Computed values

| Compound | Symmetry | Method | Remark | Result | experiment |
|---|---|---|---|---|---|
| monoclinic KAlTe2 | C2/c | hybrid DFT (HSE06) | - | computed band gap 2.84 eV | - |
| triclinic Zr7SiO16 | P1 | DFT (r2SCAN) | - | energy of formation -3.57 eV per atom | - |
| O3-NaScO2 | R-3m | r2SCAN+rVV10 | - | energy of formation -3.16 eV per atom | - |
| tetragonal Sr3TiO5 | I4/mcm | DFT (r2SCAN) | - | volume 15.1 Å³ per atom | - |
| orthorhombic YBO3 | Cmcm | hybrid DFT (HSE06) | - | computed least direct gap 7.15 eV; computed band gap with spin-orbit coupling 7.11 eV | - |
| orthorhombic BiCdS2Cl(010) surface | Pnma | HSE06, as a correction to r2SCAN | - | ionisation energy by HSE06 6.39 eV; electron affinity by HSE06 3.61 eV | - |
| monoclinic Y2O3 | C2/m | DFT (r2SCAN) | - | energy of formation -3.84 eV per atom | Y2O3 (cubic, Ia-3): formation enthalpy -1905 kJ/mol (thermochemical tables) |
| rhombohedral BaAl2Sb2O7(10-14) surface | R32 | DFT (r2SCAN) | perhaps lowered by a distortion | surface energy 0.90 J/m² | - |
| orthorhombic GeRu3O8 | Immm | DFT (r2SCAN) | - | net moment 0.17 μB per atom | - |
| monoclinic Sc2GeO5 | C2/c | r2SCAN+rVV10 | - | shear modulus 67 GPa; Young's modulus 176 GPa | - |
| orthorhombic HgCdSbCl | Pmma | r2SCAN+rVV10 | - | net moment 0.00 μB per atom | - |
| triclinic Ag16Cd7TcSi8O32 | P1 | HSEsol | the magnetic order is undecided | largest atomic moment 1.81 μB; magnetisation 0.04 T | - |
| tetragonal In2TeSe2 | I4_1md | r2SCANh | - | energy of formation -0.66 eV per atom | - |
| Mg31MnO32 | Pm-3m | r2SCAN0 | the magnetic order is undecided | net moment 0.08 μB per atom | - |
| La8Ir24ZnGa15 | Cmm2 | DFT (r2SCAN) | - | volume 17.6 Å³ per atom | - |
| AgMgCl3 | R-3 | r2SCAN+rVV10 | - | energy of formation -1.59 eV per atom | - |